First-principles data

- Li2TlCl3, slab cut parallel to the (010) plane, about 8 Å thick (on the ordered crystal's own axes), with In for the outermost Tl: TASK calculated bandgap energy 4.7 eV
- BaCu2Te2 [No. 62], (010) face, 6.6 Å film: HSEsol calculated bandgap energy 1.7 eV
- MgNbCo2 [No. 225], (110) face, 10.6 Å film: HISS calculated bandgap energy 0.0 eV
- LiGaS2 [No. 122]: HSEsol calculated bandgap energy 4.3 eV; vs experiment: LiGaS2 (Pna21): optical gap = 4.02 eV (at 80 K, from a Tauc plot of absorption, on a single crystal)
- Cd2HgS3 [No. 36], (010) face, 3.6 Å film: vdW-DF2 calculated bandgap energy 1.7 eV
- TiV2N [No. 129], (100) face, 7.5 Å film: GGA-PBEsol calculated bandgap energy 0.0 eV
- Li3AcAsP [No. 12]: HSE calculated bandgap energy 1.2 eV
- Ge2SnCl4F4 [No. 12]: HSE calculated bandgap energy 3.2 eV
- CaGe2P2 [No. 166], 2D slab, 2 layers: DFT-LDA calculated bandgap energy 0.0 eV
- BaSn2Te3 [No. 15], (100) face, 14.0 Å film: HSE calculated bandgap energy 1.4 eV
- Pt6Al3In5Si [No. 146]: DFT-LDA calculated bandgap energy 0.0 eV
- La2LuScO6 [No. 156]: HSE calculated bandgap energy 5.2 eV
- CaAg2GeF8 [Cmmm], (010) surface, 7.6 Å film: HSE calculated bandgap energy 4.1 eV
- BaPt2Sb2 [No. 12], (110) face, 9.5 Å film: HSE03 calculated bandgap energy 0.0 eV; vs experiment: bulk BaPt2Sb2 (monoclinic variant of CaBe2Ge2 type, C2/m): band gap = 0 eV (a metal, no gap)
- CuZn2BSe4 [C2]: GW (G0W0@r²SCAN) calculated bandgap energy 1.9 eV
- SrSiO3 [No. 33], (010) face, 5.6 Å film: optB86b-vdW calculated bandgap energy 3.3 eV
- FeCoSi [No. 62], (010) face, 7.4 Å film: HISS calculated bandgap energy 0.0 eV
- ZrS2 [No. 11], (100) face, 14.4 Å film: HSE calculated bandgap energy 2.0 eV; vs experiment: bulk ZrS2 (P-3m1): band gap = 1.82 eV
- Ti2TaIr [No. 123], (110) face, 8.7 Å film: r²SCAN calculated bandgap energy 0.0 eV
- B4P2AsSb [No. 160], (11-20) face, 6.7 Å film: HSE calculated bandgap energy 1.0 eV
- BaAlSiH [No. 156]: SCAN0 calculated bandgap energy 2.0 eV
- CaLa2P, (11-20) film, about 8 Å thick (on the ordered crystal's own axes), with Sr for the outermost Ca: HSE calculated bandgap energy 0.0 eV
- Ta3W5 [No. 123], (110) face, 6.8 Å film: GGA-PBEsol calculated bandgap energy 0.0 eV
- USbTe [No. 129], (100) face, 6.4 Å film: HSE03 calculated bandgap energy 0.0 eV; vs experiment: bulk USbTe (P4/nmm): band gap = 0 eV (a metal, no gap)
- CuBiS2 [Fdd2]: HSE calculated bandgap energy 0.7 eV; vs experiment: CuBiS2 (Pnma): band gap = 1.65 eV
- Mg2MnPd3 [P-3m1]: r²SCAN (remark: not the ground state) calculated bandgap energy 0.0 eV
- B2 MgTb: LDA (VWN) calculated bandgap energy 0.0 eV
- InAl4AsSb4 [No. 160], (11-20) face, 4.3 Å film: MS1 calculated bandgap energy 1.8 eV
- InSb2Se [No. 2], (010) face, 14.0 Å film: HSE calculated bandgap energy 1.2 eV
- MnBiO4, slab cut parallel to the (110) plane, about 8 Å thick (on the ordered crystal's own axes), with S for the outermost O: HSE03 calculated bandgap energy 0.0 eV
- MgV2Cl6 [No. 12], 2D slab, 2 layers: PBEsol+DMFT (remark: not the ground state) calculated bandgap energy 2.7 eV
- TlCrOsO6 [P312]: HISS calculated bandgap energy 0.0 eV